PBEsol0 gives SiSe2 (silicon diselenide) in P6322, no. 182 a mean atomic volume of 32.7 Å3/atom. In the lab, SiSe2 (Ibam) shows a volume of 28.25 Å³/atom (diffraction). revTPSS predicts that MnSe (manganese(II) selenide) in P63/mmc, no. 194 has a mean atomic volume of 18.8 Å3/atom. Experimentally, MnSe (P63mc) has a volume of 24.70 Å³/atom (diffraction). PET-OMat-S (machine-learned potential) predicts that Hf3ZrBi2P2 in P3m1 has a mean atomic volume of 21.7 Å3/atom. PBEsol predicts that Pt2Co5Ni3 in P3m1, no. 156 (at 10 gigapascals) has a mean atomic volume of 11.2 Å3/atom. rev-vdW-DF2 predicts that TiWNi2Al4 in Pmm2, no. 25 has a mean atomic volume of 14.0 Å3/atom. BEEF-vdW gives TaRu2CrN4 in R3m, no. 160 a mean atomic volume of 10.3 Å3/atom. r²SCAN predicts that Cd2SnS3 in C2/m, no. 12 (Immm-type ordering) has a mean atomic volume of 21.7 Å3/atom. HSE06 gives BaZrF6 (barium hexafluorozirconate) in Fm-3m, no. 225 (biaxial ε_∥ = -2.25%, (110) plane) a mean atomic volume of 23.9 Å3/atom. Experiment gives unstrained BaZrF6 (Cmme) a volume of 15.02 Å³/atom (293 K, diffraction).